{"compound": "Fe2PtPdSi2", "space_group": "P4mm", "method": "MS0", "calculated bandgap energy [eV]": 0.00}
{"compound": "MnCuCo4Sn2", "space_group": "P4/mmm", "system": "2 + 2 superlattice", "method": "vdW-DF2", "magnetization M [μ_B/atom]": 0.81}
{"compound": "PuGaSn", "space_group": "P6/mmm", "system": "1 + 1 superlattice", "method": "DFT (r2SCAN)", "near-Fermi-level density of states (DOS, window half-width ≈ 0.4 eV) [states/eV per atom]": 1.144, "spin polarization around the Fermi energy [%]": 61.27, "maximum spin magnetic moment on a single atom [Bohr magnetons]": 5.468}
{"compound": "MgZrO3", "space_group": "R3c", "method": "SCAN", "remark": "doubtful: it includes the strain energy of another functional's geometry", "ΔEf [eV/atom]": -3.48}
{"compound": "Ti4Fe3Ir", "space_group": "P4/mmm", "method": "DFT-LDA", "compression modulus [GPa]": 232}
{"compound": "Li2SiTe3", "space_group": "Imm2", "method": "HISS", "calculated bandgap energy [eV]": 1.15}
{"compound": "Mo2CoPt", "space_group": "I4/mmm", "method": "PBEsol+DMFT", "largest local d moment surviving at long times in the paramagnet [Bohr magnetons]": 0.294, "largest equal-time local magnetic moment of any d shell [Bohr magnetons]": 1.756, "quasiparticle mass enhancement": 1.282}
{"compound": "Pd2AuSn", "space_group": "Fm-3m", "method": "PBEsol+DMFT", "largest local d moment surviving at long times in the paramagnet [Bohr magnetons]": 0.009, "largest equal-time local magnetic moment of any d shell [Bohr magnetons]": 0.671, "quasiparticle mass enhancement": 1.017}
{"compound": "WC-type tungsten mononitride", "method": "DFT (PBEsol)", "average volume per atom [Å³/atom]": 10.1, "experiment": "volume 10.23 Å³/atom (diffraction)"}
{"compound": "Y5B", "space_group": "R-3m", "method": "MACE-MPA-0 (machine-learned potential)", "G_Hill [GPa]": 19.75, "Young's modulus (Voigt–Reuss–Hill average) [GPa]": 50.90, "elastic stiffness constant C11 [GPa]": 70.81, "elastic stiffness constant C12 [GPa]": 29.19, "elastic stiffness constant C13 [GPa]": 24.25, "elastic stiffness constant C33 [GPa]": 64.78}
{"compound": "ZrNb2N", "space_group": "P4/nmm", "method": "MS-PBEl", "near-Fermi-level density of states (DOS, window half-width ≈ 0.4 eV) [states/eV per atom]": 0.753}
{"compound": "iron(II) chloride (FeCl2)", "system": "nanosheet, bilayer, parallel stacking, Cl over Cl", "method": "rev-vdW-DF2", "magnetization M [μ_B/atom]": 1.33}